Calculated properties

[rSCAN] Pb3Hf2SnO9 [#6], at the lattice parameters of Pb3Ti2SnO9: theoretical minimum direct band gap = 3.186 eV
[HSE] GeSiO4 [#65]: theoretical minimum direct band gap = 4.741 eV
[GFN1-xTB (tight binding)] GeTi3O8 [#160], +3.6% biaxial strain parallel to (0001): theoretical minimum direct band gap = 3.167 eV
[HSE] ScGaSb2 [#156]: theoretical minimum direct band gap = 1.020 eV
[HSEsol] zircon-type LuVO4: theoretical minimum direct band gap = 4.343 eV; vs experiment: band gap = 3.87 eV (luminescence excitation spectra)
[GW (G₀W₀@PBE)] half-Heusler HfNiSn [#216]: theoretical minimum direct band gap = 1.864 eV
[HSE06@PBE] BaCa3O4 [#12]: theoretical minimum direct band gap = 4.796 eV
[GW (G₀W₀@PBE)] CsGeCl3 [#160]: theoretical minimum direct band gap = 2.518 eV
[GGA-PBE] InGaP2 [#156]: theoretical minimum direct band gap = 0.690 eV; vs experiment: Ga0.5In0.5P (alloy, F-43m): band gap = 1.9 eV (298 K, direct, disordered, lattice-matched to GaAs, spectroscopic ellipsometry)
[PBE+D3(BJ)] beta-quartz SiO2: theoretical minimum direct band gap = 6.108 eV; vs experiment: SiO2 (P42/mnm): optical gap = 8.75 eV (single crystal, 290 K, optical absorption threshold)
[PBEsol0] Sc4AlGaN6 [C2/m], +2.4% biaxial strain in the (001) plane, other dimensions held: theoretical minimum direct band gap = 3.350 eV
[PBE0@PBE] ZrPtS4 [#12], +0.8% strain applied along the [001] axis: theoretical minimum direct band gap = 2.202 eV
[HSE] InGaAl2Sb4 [#156], (0001) biaxial strain, ε_∥ = -3%, ε_⊥ = 0: theoretical minimum direct band gap = 0.817 eV
[GGA-PBEsol] Al2AsSb [#8], +0.8% biaxial strain parallel to (100): theoretical minimum direct band gap = 0.527 eV
[HSE] GeSi3O8 [#12], (010) biaxial strain, ε_∥ = +2.25%, ε_⊥ = 0: theoretical minimum direct band gap = 5.124 eV
[vdW-DF-C09] alpha-MgH2 [P42/mnm]: theoretical minimum direct band gap = 4.542 eV
[GGA-PBE] SrTiO2Se [#25], at 5 gigapascals: theoretical minimum direct band gap = 1.153 eV
[HSE] MoSSe [P-6m2]: theoretical minimum direct band gap = 1.344 eV
[HSE06@PBE] YLuO3 [#156], +3% biaxial strain parallel to (0001): theoretical minimum direct band gap = 5.680 eV
[HSE06@PBE] CaSO4 [#216], uniaxially strained by +1% along [001], zero transverse strain: theoretical minimum direct band gap = 6.659 eV
[B3LYP] CdHgS2 [#156]: theoretical minimum direct band gap = 1.409 eV
[GGA-PBEsol] BaPbLaPO6 [#216], (001) biaxial strain, ε_∥ = +3%, ε_⊥ = 0: theoretical minimum direct band gap = 2.580 eV
[HSE06@PBE] Na4CaTe2Cl2 [#139]: theoretical minimum direct band gap = 2.115 eV
[GGA-PBE] monoclinic Ba2BiTaO6: theoretical minimum direct band gap = 2.589 eV; vs experiment: Ba2BiTaO6 (R-3): band gap = 3.2 eV (film, 40 nm, optical absorption)